DFT results

| compound | space group | case | method | remark | result | lab value |
|---|---|---|---|---|---|---|
| orthorhombic Hf4C3S | Cmmm | - | DFT-PBEsol | - | elastic Debye temperature θD 498.1 K | - |
| rhombohedral yttrium nitride Y4N3 | R-3m | at 8 GPa | DFT-r2SCAN | - | volumetric strain -5.950 % | - |
| rhombohedral HfOI2 | R3m | at 1 GPa | HSE06+D3 | - | onset of the high-absorption region (α ≥ 10/μm) 3.511 eV; R at 589 nm 22.86 %; refractive index at 589 nm 2.824; extinction coefficient κ (λ = 589 nm) 0.148; refractive index at 193 nm 2.209; extinction coefficient κ (λ = 193 nm) 1.472 | - |
| orthorhombic Mn2Fe3Pt2Ni intermetallic | Pmm2 | - | DFT-r2SCAN | not the ground state | electronic density of states near the Fermi level (within about 0.2 eV) 0.570 states/eV per atom; spin polarization P close to the Fermi level -47.84 %; largest single-site spin moment (m_max) 3.927 Bohr magnetons | - |
| tetragonal magnesium gold tin sulfide MgAu2SnS4 | I-42m | - | WC | - | mean atomic volume 23.5 A^3/atom | - |
| orthorhombic Sr4SeTe3 | Cmmm | - | DSH | - | calculated lowest direct bandgap 2.947 eV | - |
| tetragonal TaWCo4Al2 intermetallic | P4/mmm | - | DFT-PBEsol | - | calculated density 10.84 g/cm^3; average nearest-neighbour interatomic distance 2.525 Å; lattice parameter a 4.128 Å; lattice constant c 5.884 Å; mean distance d_avg of the 8 nearest atoms from the W site 2.516 Å | - |
| monoclinic TlAsP2Se6 | P21 | - | MACE-MPA-0 (machine-learned potential) | - | Voigt–Reuss–Hill shear modulus 3.80 GPa; Young's modulus E in the Hill approximation 9.84 GPa; νH 0.295; longitudinal wave speed cL in a polycrystal 1.715 km/s; speed of sound (shear waves, polycrystal) 0.925 km/s; elastic Debye temperature θD 98.43 K | - |
| tetragonal FePt6Hg intermetallic | P4/mmm | - | DFT-PBEsol | - | electronic density of states near the Fermi level (within about 0.2 eV) 0.826 states/eV per atom; spin polarization P close to the Fermi level -4.46 %; largest single-site spin moment (m_max) 3.186 Bohr magnetons; atomic orbital magnetic moment (most magnetic element) 0.041 Bohr magnetons | - |
| orthorhombic zirconium hafnium sulfide ZrHf2S | Cmcm | - | DFT-HSE06 | - | compression modulus 130 GPa | - |
| hexagonal Y3NiLiCuAl3 | P-62c | +0.8% biaxial strain in the (0001) plane | CHGNet 0.3.0 (machine-learned potential) | - | strain energy 0.520 meV atom⁻¹; average in-plane stress (σxx + σyy)/2 (tensile > 0) 0.487 GPa | - |
| tetragonal Ag3AsS4 | I-42m | - | PET-OMAD-S (machine-learned potential) | - | compression modulus 62 GPa | - |
| NaBiTi2O6 | C2/m | - | AM05 | - | mean atomic volume 15.4 A^3/atom | - |
| tetragonal Ta3Cr2 intermetallic | I4/mmm | - | r²SCAN+rVV10 | - | electronic density of states near the Fermi level (within about 0.2 eV) 1.146 states/eV per atom | - |
| tetragonal CuAg7 intermetallic | I4/mmm | - | MS-PBEl | doubtful: it includes the strain energy of another functional's geometry | formation energy per atom 0.05 eV atom⁻¹ | - |
| monoclinic In4BAs3Sb2 | Cm | +2% biaxial strain in the (001) plane | DFT-r2SCAN | - | maximum distance from Sb to its first-shell neighbors 2.495 Å; strain perpendicular to the (001) plane -1.484 % | - |
| rhombohedral AlGa4NP4 | R3m | -1.5% biaxial strain in the (0001) plane | rMS-RPBEl | - | strain energy 5.355 meV atom⁻¹; average in-plane stress (σxx + σyy)/2 (tensile > 0) -3.141 GPa | - |
| monoclinic calcium vanadium oxide Ca2V3O8 | C2/m | - | DFT (LDA) | - | electronic density of states near the Fermi level (within about 0.4 eV) 0.439 states/eV per atom; spin polarization P close to the Fermi level 94.49 %; largest single-site spin moment (m_max) 1.077 Bohr magnetons | - |
| orthorhombic IrAsS | Pmn21 | - | DFT-r2SCAN | - | electron band mass 0.54 m_e | - |
| orthorhombic Cu3PSe4 | Pmn21 | - | GW (G0W0 from r²SCAN) | doubtful: the result may owe much to the strain of another method's geometry | calculated lowest direct bandgap 0.651 eV | band gap 1.35 eV (optical band gap) |
| tetragonal InHBr2 | I4/mcm | - | DFT-r2SCAN | - | mean atomic volume 27.4 A^3/atom | - |
| cubic potassium strontium mercury antimonide KSrHgSb | P-43m | - | DFT-HSE06 | doubtful: it includes the strain energy of another functional's geometry | formation energy per atom -0.71 eV atom⁻¹ | - |
| tetragonal Sc2Ni9Ga intermetallic | P4/mmm | +2.4% biaxial strain in the (001) plane | HSEsol | - | electronic density of states near the Fermi level (within about 0.4 eV) 0.246 states/eV per atom; spin polarization P close to the Fermi level -37.19 %; largest single-site spin moment (m_max) 0.691 Bohr magnetons | - |
| orthorhombic Fe5Pt4Ni intermetallic | Pmmm | +1.2% biaxial strain in the (001) plane | MACE-MPA-0 (machine-learned potential) | - | strain energy 4.070 meV atom⁻¹; average in-plane stress (σxx + σyy)/2 (tensile > 0) 3.975 GPa | - |